Simulation summary

| crystal | space group | case | functional | remark | result | observed |
|---|---|---|---|---|---|---|
| ordered CaTe<sub>0.2</sub>Se<sub>0.8</sub> | Immm | - | GGA-PBEsol | - | lowest zone-centre optic mode frequency (negative when imaginary) 65.62 cm-1 | - |
| MnGa2Se4 | I-4 | -1.2% biaxial strain in the (001) plane | B3LYP | without LO-TO splitting | top zone-centre optical mode 237 cm-1 | unstrained MnGa2Se4 (I-4): highest zone-centre phonon = 255.3 cm⁻¹ (single crystal, 295 K, polarised Raman) |
| potassium gallium fluoride (K<sub>2</sub>GaF<sub>5</sub>) | P4/mmm | - | GGA-PBEsol | - | atomic volume 17.0 A^3/atom | - |
| Ni-Cu-In compound Ni<sub>2</sub>CuIn | P4/mmm | - | r2SCAN meta-GGA | - | atomic volume 12.9 A^3/atom | - |
| Ti2CoN | Cmcm | - | SevenNet-l3i5 (machine-learned potential) | - | formation energy from the elements -1.02 eV atom⁻¹ | - |
| ordered MgSe<sub>0.4</sub>Te<sub>0.6</sub> | R3m | - | r2SCAN meta-GGA | - | harmonic average of the effective mass of holes over crystal directions 0.582 m0 | - |
| Cs<sub>2</sub>PoBr<sub>5</sub>Cl | I4mm | - | DFT-LDA | doubtful | harmonic average of the effective mass of holes over crystal directions 1.180 m0 | - |
| KO2Cl | Cmcm | - | r2SCAN meta-GGA | - | atomic volume 17.8 A^3/atom | volume = 18.07 Å³/atom (293 K, diffraction) |
| Au-Ag-In compound AuAg<sub>2</sub>In | Pmmm | - | GGA-PBEsol | - | formation energy from the elements -0.12 eV atom⁻¹ | - |
| magnesium cadmium zinc sulfide (MgCdZn<sub>2</sub>S<sub>4</sub>) | Amm2 | - | SCAN | - | calculated band gap E<sub>g</sub> 2.40 eV | - |
| MgHg<sub>3</sub>S<sub>2</sub>Se<sub>2</sub> | R3m | cell parameters taken from MgCd<sub>3</sub>S<sub>2</sub>Se<sub>2</sub> | MACE-MPA-0 (machine-learned potential) | - | lowest zone-centre optic mode frequency (negative when imaginary) 15.09 cm-1 | - |
| In5AlP4As2 | P3m1 | +2.4% biaxial strain in the (0001) plane | GGA-PBEsol | - | calculated band gap E<sub>g</sub> 0.36 eV | - |
| ReCu4In | F-43m | - | HSE06 hybrid DFT | - | compression modulus 160 GPa | - |
| magnesium zinc oxide (Mg<sub>6</sub>ZnO<sub>7</sub>) | I4/mmm | - | r2SCAN meta-GGA | - | effective mass of electrons 0.45 m0 | - |
| Na2Ta2SeS3 | P3m1 | - | HSE06 hybrid DFT | doubtful: it includes the strain energy of another functional's geometry | formation energy from the elements -1.25 eV atom⁻¹ | - |
| indium(II) oxide (InO) | I4/mmm | at p = 4 GPa | r2SCAN meta-GGA | - | calculated E<sub>g</sub>^dir 1.337 eV | - |
| Al2Ru | Pmmm | - | r2SCAN meta-GGA | - | ρ<sub>calc</sub> 6.195 g/cc; average distance from each atom to its closest neighbor 2.572 Å; unit-cell parameter a 3.122 Å; b 3.126 Å; length of lattice vector c 8.515 Å; average distance from the Ru site to its 12 nearest neighbors 2.732 Å | Al2Ru (Fddd): density = 6.206 g/cm³ (X-ray) |
| V2Pt3 | I4/mmm | - | GGA-PBEsol | - | lowest zone-centre optic mode frequency (negative when imaginary) 72.94 cm-1 | - |
| Mg-Zr-Cu compound Mg<sub>2</sub>ZrCu | I4/mmm | - | GGA-PBEsol | - | density of electronic states g(E) within roughly 0.2 eV on either side of the Fermi level 0.483 states/eV per atom; Hill-averaged shear modulus G<sub>H</sub> 42.05 GPa; aggregate Young's modulus Y (VRH) 105.6 GPa; C<sub>11</sub> 118.1 GPa; C<sub>12</sub> 50.25 GPa; C<sub>13</sub> 54.01 GPa | - |
| platinum copper antimonide (Pt<sub>6</sub>CuSb) | Fm-3m | - | HSE06 hybrid DFT | - | atomic volume 15.4 A^3/atom | - |
| ScHBrI | R3m | - | r²SCAN+D3(BJ) | - | unit-cell parameter a 3.698 Å; length of lattice vector c 21.76 Å; ρ<sub>calc</sub> 4.886 g/cc; average distance from each atom to its closest neighbor 2.497 Å; H–neighbour distance averaged over the 3 closest atoms 2.136 Å | - |
| CdMgSSe | P3m1 | - | GGA-PBEsol | without LO-TO splitting | top zone-centre optical mode 372 cm-1 | - |
| La<sub>4</sub>Cu<sub>2</sub>LiZnSi<sub>4</sub> | Imm2 | - | HSEsol | - | calculated band gap E<sub>g</sub> 0.00 eV | - |
| PtNiGeSi | Pmm2 | at p = 2.5 GPa | SOGGA | - | lowest zone-centre optic mode frequency (negative when imaginary) 137.6 cm-1 | - |
| CaF2-type nickel disilicide | - | ε<sub>biax</sub> = +0.75% in the (110) plane | optPBE-vdW | - | calculated band gap E<sub>g</sub> 0.00 eV | - |
| Ba-Bi compound Ba<sub>2</sub>Bi | I4/mmm | - | HSE06 hybrid DFT | - | calculated band gap E<sub>g</sub> 0.00 eV | - |
| GeCu<sub>2</sub>O<sub>4</sub> | Fddd | - | CHGNet 0.3.0 (machine-learned potential) | - | lowest zone-centre optic mode frequency (negative when imaginary) 86.91 cm-1 | - |
| ordered Ta<sub>1.5</sub>Nb<sub>0.5</sub>W | Cmm2 | - | r²SCAN+rVV10 | - | density of electronic states g(E) within roughly 0.2 eV on either side of the Fermi level 0.930 states/eV per atom | - |
| LaYOs<sub>2</sub>Ge<sub>2</sub>Si<sub>4</sub> | Amm2 | - | rev-vdW-DF2 | - | calculated band gap E<sub>g</sub> 0.00 eV | - |
| TiMo<sub>2</sub>CN<sub>2</sub> | P3m1 | - | HSE06 hybrid DFT | - | spin polarisation near the Fermi level -57.35 %; maximum site-projected spin moment 0.302 μB | - |
| Ti<sub>2</sub>Pd<sub>2</sub>NiCuZn<sub>2</sub> | P-4m2 | - | PET-OMat-S (machine-learned potential) | - | formation energy from the elements -0.40 eV atom⁻¹ | - |
| Ba<sub>4</sub>Te<sub>3</sub>O | Pm-3m | - | GGA-PBEsol | - | calculated band gap E<sub>g</sub> 0.93 eV | - |